We ran LDA on a rutile TiO2 supercell (8 formula units) containing 1 oxygen vacancy and 2 Al substituting for Ti (lowest arrangement found, (110) film strained 50% of the way to the lattice of IrO2, space group Cm, the ideal rutile cell's axes a ≤ b, single domain at 0 K and fixed strain) (remark: the same calculation in r2SCAN+rVV10 missed its lab check; undoped rutile TiO2 comes out much too soft) and found that its effective dielectric constant perpendicular to the film plane over a ±1 MV/cm field range is 35.8, its electric-field-induced polarisation at 1 MV/cm along the stiffer of the two film-normal directions is 2.86 μC/cm² and its out-of-plane Wst at 1 MV/cm (stiffer field polarity) is 1.40 J/cm³.

We ran r2SCAN on indium-doped Al0.67Sc0.33N, rocksalt phase, doping level 4.17% of cation sites (stress-free, one quasi-random Al30Sc16In2N48 cell) (remark: the same calculation in r2SCAN+rVV10 missed its lab check) and found that its energy above the wurtzite phase is 182.4 meV per formula unit.

We ran harmonic transition-state theory on optB88-vdW//rev-vdW-DF2 on the surface reaction TiI4* + AlH2* → AlH2I* + TiI3* on the Al-terminated γ-TiAl(110) surface (remark: the same calculation in rev-vdW-DF2 missed its lab check on barriers; a bond is so stretched that an adsorbate may be little more than its pieces; the path may rise further; only an estimate, as no saddle converged) and found that its log10 of the backward rate constant in site⁻¹ s⁻¹ at 300 °C and unit coverages is -1.4.

We ran rev-vdW-DF2 on Ru(cyclo[C(CHCH3)CHCHCHCHCH])(chd) adsorbed on Ru(0001) (chd: 1,3-cyclohexadiene) and found that its minimum Ru-Ru bond length between adsorbate and surface is 2.36 Å, its smallest bond length between C of the adsorbate and Ru of the surface is 2.18 Å, its smallest bond length between H of the adsorbate and Ru of the surface is 1.98 Å, its length of the Ru–C bond in the adsorbed state is 2.10 Å, its maximum C-C bond length within the adsorbate is 1.53 Å and its length of the C–H bond in the adsorbed state is 1.14 Å.

We ran ωB97M-V//ωB97X-D3(BJ) on gaseous WCl2Br⁺ (cation of: bromodichlorotungsten) (remark: a ground state's spin is unsure) and found that its ground-state 2S + 1 value is 3.

We ran r²SCAN on r²SCAN+rVV10 geometries on a C atom (in C4H9AlO; bonded to H, O and 2 C) of the adsorbed product of the step O-AlMe(OiPr)* + H → O-Al(OiPr)(CH2)* + H2 (earlier: AlMe2(OiPr) monomer binds at O-H and loses Me as CH4) on α-cristobalite SiO2(101) with 4.9 Q³ silanols/nm² (coverage 0.61 per nm²) (remark: the product may have lower forms) and found that its ground-state Bader charge of C is 0.53 e, its C Bader charge (core-hole state, incl. hole charge) is -0.54 e and its Bader electrons gained by the adsorbate upon core-hole creation (overestimates the charge transfer) is 0.08.

We ran r²SCAN with semicore states on an In atom (bonded to 6 O at 2.10 to 2.38 Å) in InGaZnO4 (amorphous) (defect-free, quenched sample 3) (remark: such values missed their lab check, which had only other elements; a learned potential made the glass) and found that its ¹¹⁵In quadrupole coupling C_Q (eQV_zz/h) is -127 MHz.

When the gas-phase reaction IrO2 → IrO + O is calculated with a collision-limit estimate on PBE0-D3(BJ) with Lindemann falloff (remark: not checked against measurements; spin-orbit coupling is treated only roughly), the decadic logarithm of the maximum rate coefficient in s⁻¹ at 300 °C in 100 Pa of N2 is -38.0.

We ran HSE06 on wurtzite Al0.75Sc0.25N with In on 2.08% of the cation sites (stress-free, one quasi-random Al35Sc12InN48 cell) (remark: this method missed its lab check) and found that its calculated band gap (counting any defect levels) is 4.86 eV.

When the aqueous cleavage of the Si-N bond of Si(NH2)2F-NHSiH3 (a cluster model of silicon nitride) by acid hydrolysis with H3O⁺ (no further explicit waters, etchant at 1 mol/L, associative path) is calculated with DLPNO-CCSD(T)/CBS//B3LYP-D4 plus ωB97M-V/SMD solvation (remark: this method missed its lab check; probably overstates the barrier, as another protonated group would leave first; a lower path may exist; with so few waters the separated reactants lie too high, so the etchant seems too reactive; ωB97M-V's Si-N barriers are far below those from measured etch rates), the Δ‡G at 25 °C (greatest increase from the reactants or any preceding local minimum) is 137.2 kJ mol⁻¹ and the log10 of the reaction rate per bond in 1/s from the Eyring equation at 25 °C with 1 M etchant is -11.2.

We ran HSE06 on a substitutional zinc impurity at the hafnium site in ordered Hf0.5Zr0.5O2 (space group #7) (an ordered alloy, in its lowest form at each charge) (remark: a doubtful state; not checked against measurements) and found that its hydrostatic strain-induced shift in formation energy for charge state q = 0 at ΔV/V = -1.5% is 85 meV, its hydrostatic strain-induced shift in formation energy for charge state q = 0 at ΔV/V = +1.5% is -89 meV, its ΔE_form (-2% biaxial strain, (001) plane, q = 0) is -16 meV, its ΔE_form (+2% biaxial strain, (001) plane, q = 0) is -51 meV, its strain-induced shift in formation energy for charge state q = 0, uniaxial stress along [100], ε = -1% is -33 meV and its strain-induced shift in formation energy for charge state q = 0, uniaxial stress along [100], ε = +1% is 26 meV.

We ran scalar-relativistic r²SCAN on a two-atom system of uncharged Cd and Cs in free space (lowest electronic state found) and found that its energy difference ΔE between the second-lowest and lowest electronic configurations found at a separation of 3 Å is 0.03 eV, its energy difference ΔE between the second-lowest and lowest electronic configurations found at a separation of 3.25 Å is 0.22 eV, its energy difference ΔE between the second-lowest and lowest electronic configurations found at a separation of 3.5 Å is 0.40 eV and its energy difference ΔE between the second-lowest and lowest electronic configurations found at a separation of 3.75 Å is 0.55 eV.

When gaseous ZrI (name: zirconium monoiodide) is calculated with ωB97M-V//ωB97X-D3(BJ) (remark: a ground state's spin is unsure), the Zr 4d character of the orbital vacated on vertical ionization is 90 %, the I 5p character of the orbital vacated on vertical ionization is 4 %, the weight of the vertical-ionisation hole orbital outside the span of the occupied free-atom shells is 6 % and the r.m.s. radius of the orbital that loses an electron on vertical ionisation is 1.5 Å.

We ran r2SCAN on In3Ni2 (space group #164) and found that its lattice parameter a is 4.3838 Å and its lattice parameter c is 5.289 Å. Experiment gives it a = 4.39 Å (experimental value quoted from a crystallographic compilation).

When PdMg3 (space group #185) (r2SCAN structure) is calculated with HSE06 + Boltzmann transport with a constant relaxation time (remark: the same calculation in r2SCAN missed its lab check on Hall coefficients for a constant mean free path), the ordinary low-field Hall coefficient RH for B ∥ a at 295 K (negative for electrons) is 1.81 ×10⁻¹⁰ m³/C, the weak-field ordinary Hall constant at 295 K for a c-axis field (positive if hole-like) is -0.314 ×10⁻¹⁰ m³/C and the direction-averaged ordinary low-field Hall coefficient RH at 295 K (negative for electrons) is 1.10 ×10⁻¹⁰ m³/C.

We ran harmonic transition-state theory on rev-vdW-DF2 on *SiH2Cl → *SiH2 + *Cl over Rh(211) (remark: this method missed its lab check on barriers; a bond is so stretched that an adsorbate may be little more than its pieces) and found that its log₁₀ of the forward rate constant kf (s⁻¹) at 200 °C is 11.9, its log₁₀ of the forward rate constant kf (s⁻¹) at 300 °C is 12.0 and its log₁₀ of the forward rate constant kf (s⁻¹) at 400 °C is 12.0.

When the O atom (of those within 4 Å) whose 1s level changes most at interstitial H (charge -1) in amorphous In-Ga-Zn oxide (In:Ga:Zn = 1:3:6) is calculated with r²SCAN ΔSCF (remark: not checked against measurements; a learned potential made the glass; some sites include a lasting rearrangement of the glass; most sites probably have a lower form), the site-to-site variation (1σ) in the O 1s core-level shift across 16 sites is 0.51 eV.

We ran PBEsol on HSE06 geometries on a vacant oxygen site in rutile SnO2 (charge +1, spin 1/2, about C2v symmetry, nucleus: Sn with 6 O at 2.05 to 2.12 Å, 3.71 Å from the atom with the most spin) and found that its spin density integrated over the atom's Voronoi cell is 0.014 electrons.

We ran r²SCAN+rVV10 on a neutral Zn atom on Ga's site in H-covered GaN(0001)-2×2 with N adatoms (1.05 nm² cell) (remark: includes a rearrangement of the surface; the polar slab has an unscreened field) and found that its mean length of the Zn atom's bonds to the host (in the top atomic layer (a site that bears an adatom)) is 1.96 Å.

We ran PBEsol on cubic zinc-blende AlN with 25% of the cations substituted by Ca and 25% by Ti (stress-free, one quasi-random Al24Ca12Ti12N48 cell) (remark: not checked against measurements) and found that its energy above the wurtzite phase is 144.1 meV per formula unit.

We ran optB88-vdW//rev-vdW-DF2 on O* + HF* → F* + OH* on W(110) (remark: not checked against measurements) and found that its ΔEr (each adsorbed species calculated separately) is -0.37 eV.

We ran r2SCAN on monoclinic HfO2, space group P21/c, doped with yttrium (6.25% of cation sites) and containing 1.56% compensating oxygen vacancies (clamped to the polar phase's (001) plane at -2% biaxial strain, in its own lowest orientation, one quasi-random Hf30Y2O63 cell) (remark: not checked against measurements) and found that its direction-averaged clamped-strain static permittivity is 16.7, its clamped static out-of-plane κ for the long axis along the film normal and the 2-fold axis in the film plane is 14.7, its ε∞ (mean) is 4.52, its lowest principal static dielectric constant at constant strain is 14.2, its intermediate principal value of the clamped static dielectric tensor is 17.6 and its largest eigenvalue of the static dielectric tensor at fixed strain is 18.3.

When Ga8CoY2 (space group #123) (r2SCAN structure) is calculated with r²SCAN + spin-orbit coupling, the resistivity–mean free path product for transport along a, constant-λ approximation is 11.4 ×10⁻¹⁶ Ω m², the product of bulk resistivity and electron mean free path for current along c, with constant mean free path is 31.8 ×10⁻¹⁶ Ω m² and the ratio λ/⟨σ⟩ of mean free path to direction-averaged conductivity (constant λ) is 14.5 ×10⁻¹⁶ Ω m².

We ran detailed balance with unit sticking on r²SCAN+rVV10//rev-vdW-DF2 on MoI3(ads) on Mo3Si(110) with Si termination (remark: the same calculation in rev-vdW-DF2 missed its lab check on binding energies) and found that its log₁₀ of the desorption rate coefficient in s⁻¹ at 200 °C is -33.6, its log₁₀ of the desorption rate coefficient in s⁻¹ at 300 °C is -24.5 and its log₁₀ of the desorption rate coefficient in s⁻¹ at 400 °C is -18.2.

We ran PBEsol on HSE06 geometries on the model's 3 N atoms bonded to three Ga in the GaN in a stack of Si3N4 on the polar faces of GaN (remark: atoms' shifts narrowly missed their lab check; one small model of the interface) and found that its average N 1s binding-energy shift in the initial-state approximation, referenced to the mean of the nitrogen atoms inside the GaN is -1.05 eV, its minimum initial-state N 1s core-level shift relative to the mean line inside the GaN is -1.16 eV and its N 1s core-level BE shift (initial state, highest value, relative to the mean inside the GaN) is -0.83 eV.

When the third transition state in the aqueous cleavage of the Ge-O bond of Ge(OH)3-OGeH3 (a cluster model of GeO2) by HF with H3O⁺ (3 further explicit waters, etchant at 1 mol/L, its parts already together, associative path; at this point: Ge-O breaks) is calculated with ωB97M-V/SMD//B3LYP-D4, the Wiberg bond index of the Ge–O bond to the leaving group is 0.05, the IAO atomic charge at the Ge centre is 1.84 e and the IAO charge q(O) of the leaving atom is -0.83 e.

When C15 Al2Sc (space group Fd-3m) is calculated with RPBE (remark: not checked against measurements), the λe-ph is 0.262, the transport EPC constant λtr is 0.277 and the ω_log is 24.3 meV.

When gaseous WF5(NCO)⁻ (doublet, anion of: pentafluoro(isocyanato)tungsten) is calculated with ωB97X-D3(BJ), the shortest W–F bond length (central atom to ligand) is 1.864 Å, the longest W(center)–F(ligand) distance is 1.919 Å, the internuclear separation R(W–N) is 2.031 Å, the θ_min(F–W–F) is 89 °, the maximum F-W-F angle is 180 ° and the smallest F–W–N bond angle is 90 °.

We ran HSE06-D3(BJ)//r²SCAN+rVV10 on the ligand transfer F* + GeCl4 → Cl* + GeFCl3, which hands Cl to a top Al atom (originally bonded to 3 O and 3 F) on fluorinated α-Al2O3(0001) with 15.3 F/nm² (1.37 nm² cell) (remark: not checked against measurements) and found that its adsorption energy before reaction (negative if bound) is -0.43 eV and its energy change of reaction at infinite separation of reactants and products, using the lowest-energy form of the surface found is 1.13 eV.

When an O atom (in C6H18HfN3O3; bonded to C, O and Hf) of the adsorbed product of the step O-Hf(NMe2)3* + O3 → O-Hf(NMe2)2(NMeCH2-OOOH)* (earlier: Hf(NMe2)4 binds at O-H and loses NMe2 as HNMe2) on hydroxylated monoclinic HfO2(-111), with 2.3 terminal OH and 2.3 bridging OH per nm² (coverage 0.76 per nm²) is calculated with r²SCAN ΔSCF on r²SCAN+rVV10 geometries (remark: not checked against measurements; the product may have lower forms; less sure, as electrons probably drifted into a level that the hole pulls down), the O 1s core-level shift with respect to O bound to another O in gaseous O3 is -3.47 eV and the core-hole screening component of the O 1s XPS shift relative to O-bonded O in gaseous O3 is -2.73 eV.

We ran r²SCAN+rVV10 on one CO molecule in a-SiCN:H with 21 at.% H (modeled as Si46N32C26H28) (at one cell's lowest site, centred 2.15 Å from the nearest atom of the undisturbed glass, closest contact O to H 2.08 Å, at rest) (remark: the glass is a bond-switching model; for the intact gas, which may also react with the glass) and found that its net charge of the molecule from Bader analysis is -0.08 e, its bond length of the molecule is 1.139 Å, its max. atomic displ. (host atoms) is 0.19 Å and its glass strain energy is 0.05 eV.

When wurtzite Al0.75Sc0.25N with Y on 16.7% of the cation sites ((0001) film at +2% biaxial strain, one quasi-random Al28Sc12Y8N48 cell, uniform polarization reversal through the layered hexagonal structure) is calculated with PBEsol, the switched charge density along c divided by two (Ps) is 81.7 μC/cm².